Simulation summary

W6CoPtNi4 in Amm2, -3% biaxial strain in the (100) plane
functional: r²SCAN+SOC
density of states within about 0.4 eV of the Fermi level: 0.747 states/eV per atom

ordered In0.5Ga0.5P in P3m1, +3% biaxial strain in the (0001) plane, other dimensions held
functional: hybrid DFT (HSE06)
mean electron mass: 0.17 m_e
experiment: In0.5Ga0.5P (alloy, F-43m): electron mass 0.092 m_e (film, optically detected cyclotron resonance)